Computed values

C₂CoPu [Amm2] ((001) plane strained biaxially by +1.5%) was studied in CHGNet 0.3.0 (machine-learned potential), where its E_strained − E_unstrained equals 2.975 meV/atom and its average of the two in-plane principal stresses (tension taken as positive) equals 2.622 GPa.
Within PBEsol+SOC, BCo [P6̄m2] (at the lattice parameters of RuB) is found to have a total magnetic moment per atom of 0.16 Bohr magnetons per atom.
AgAuCoCuSn₄ [Cm] was studied in PET-OMat-S (machine-learned potential), where its frequency of the lowest Γ-point optical mode (negative values denote imaginary frequencies) equals 52.12 cm-1.
CdPb₂S₄Sn [R3̄m] was studied in HISS, where its cell volume per atom equals 24.2 Å3/atom.
Rn [Fm3̄m] (fcc (A1) input geometry) was studied in r2SCAN+D3(BJ), where its VRH shear modulus G equals 1.96 GPa, its Hill-averaged Young's modulus equals 4.90 GPa, its C11 equals 4.80 GPa, its C12 equals 2.50 GPa and its C44 equals 2.79 GPa.
Au₂BInS₄ [I4̄] (at the lattice parameters of Ag₂InBS₄) was studied in DFT-HSE06, where its nearest-neighbor distance averaged over all atoms equals 2.167 angstrom and its mean Au-site bond distance (CN = 4) equals 2.562 angstrom.
Ag2CaI4 [C2/m] was studied in DD-r2SCANH, where its calculated electronic band gap equals 4.03 eV.
Within rMS-RPBEl, hcp Ni (strained +0.75% in shear between [0001] and [11̄00]) is found to have a DOS near E_F (about ±0.2 eV) of 1.200 states/eV per atom, a ⟨v_F⟩ of 3.322 10⁵ m/s, a spin polarisation of the electronic states near the Fermi level of -73.19 %, a largest atomic spin magnetic moment of 0.714 Bohr magnetons, an E_strained − E_unstrained of 0.128 meV/atom and a shear stress τ of 0.555 GPa. Experimentally, unstrained Ni (Fm-3m) has an ordered moment of 0.6 μB (for Ni, reduced to saturation at 0 K).